Calculated properties

Experiment gives CaO (Fm-3m) at ambient pressure a C44 of 80.03 GPa (single crystal, 300 K, resonant ultrasound spectroscopy), a Poisson's ratio of 0.22 (polycrystal, 273 K) and a transverse speed of sound of 4.92 km/s (298 K). Experiment gives CaO (rock salt, Fm-3m) at ambient pressure a longitudinal speed of sound of 7.933 km/s (273 K, Hill average of single-crystal constants, ultrasonic pulse) and a Debye temperature of 674.4 K (298 K, from elastic constants, Hill average, pulse ultrasonics). According to DFT-LDA, CaO (calcium oxide) (pressure: 12 GPa) has an elastic constant C44 of 80.80 GPa, a Poisson's ratio (Hill average) of 0.260, a longitudinal speed of sound in a polycrystal of 9.099 km/s, a transverse speed of sound in a polycrystal of 5.184 km/s and an elastic Debye temperature of 747.8 K.
At the PET-OMat-S (machine-learned potential) level, t-zirconia (+3% axial strain in the [110] direction) shows an energy relative to the unstrained cell of 12.03 meV/atom and a uniaxial stress, positive in tension of 11.07 GPa.
According to HSE06@PBE, antifluorite potassium selenide (constrained to the K2S lattice) has a calculated band gap of 3.29 eV.
According to HSE06@PBE, BaMg2Bi2 [P-3m1] has a calculated band gap of 1.21 eV.
Experimentally, CaS (Fm-3m) has a volume of 23.03 Å³/atom (diffraction). According to PBEsol+D3, rock-salt calcium sulfide has a volume of 22.0 Å³ per atom.
Measurements on unstrained LaH2 (Fm-3m) find a volume of 15.00 Å³/atom (diffraction). At the GGA-PBE level, cubic lanthanum dihydride (biaxially strained by +2% in the (001) plane) shows a volume of 15.4 Å³ per atom.
At the GGA-PBEsol level, tetragonal palladium oxide (pressure: 15 GPa) shows an elastic constant C44 of 16.44 GPa, a Poisson's ratio (Hill average) of 0.446, a longitudinal speed of sound in a polycrystal of 5.678 km/s, a transverse speed of sound in a polycrystal of 1.769 km/s and an elastic Debye temperature of 266.4 K.
According to DFT-LDA, AgNi2Si [Fm-3m, no. 225] has a density of states within about 0.2 eV of the Fermi level of 0.529 states/eV per atom and a mean Fermi velocity of 6.216 10⁵ m/s.
Experimentally, unstrained GaN (wurtzite, P63mc) has an electron mobility of 0.1 m²/(V s) (300 K) and a hole mobility of 30 cm²/(V s). According to PBEsol on HSE06 bands with spin–orbit coupling, GaN (gallium nitride) (biaxially strained by +1.6% in the (11-20) plane) has an electron mobility at 300 K (mean over directions) of 1764 cm²/(V s), an electron mobility at 300 K (in the strained plane, on average) of 1793 cm²/(V s), an electron mobility at 300 K (normal to the strained plane) of 1705 cm²/(V s), a hole mobility at 300 K (mean over directions) of 121.1 cm²/(V s), a hole mobility at 300 K (in the strained plane, on average) of 47.66 cm²/(V s) and a hole mobility at 300 K (normal to the strained plane) of 268.1 cm²/(V s).
According to GW (G₀W₀@PBE), HfNiGe [F-43m] has a calculated band gap of 1.21 eV.
Measurements on GaAs (F-43m) find a volume of 22.59 Å³/atom (diffraction). At the LAK level, GaAs (gallium arsenide) shows a volume of 23.9 Å³ per atom.
At the r²SCAN level, CaCd2Sb2 [P-3m1] shows an energy of formation of -0.59 eV per atom.
At the GGA-PBEsol level, ordered Ga0.5Al0.5N [R3m, no. 160] (remark: without LO-TO splitting) shows a top optical phonon of 707 cm⁻¹.
In the lab, BaS3 (P-421m) shows an optical gap of 2.6 eV (give or take 0.1, at room temperature, from a Tauc plot of transmittance, on a polycrystalline film). According to HSE06@PBE, BaS3 (barium trisulfide) [P-421m, no. 113] has a calculated smallest direct gap of 2.400 eV.
At the r²SCAN level, GaB2N2P [P3m1, no. 156] shows a density of 4.256 g/cm³, a mean distance to the nearest neighbour of 1.653 Å, a lattice constant a of 3.018 Å, a lattice constant c of 7.437 Å and a mean distance from the Ga site to its 3 nearest neighbours of 1.905 Å.
In the lab, unstrained CdTe (β, F-43m) shows a band gap of 1.44 eV (300 K). At the HSE06@PBE level, zinc-blende CdTe [F-43m] (+1.5% biaxial strain in the (001) plane, other dimensions held) shows a calculated smallest direct gap of 1.292 eV.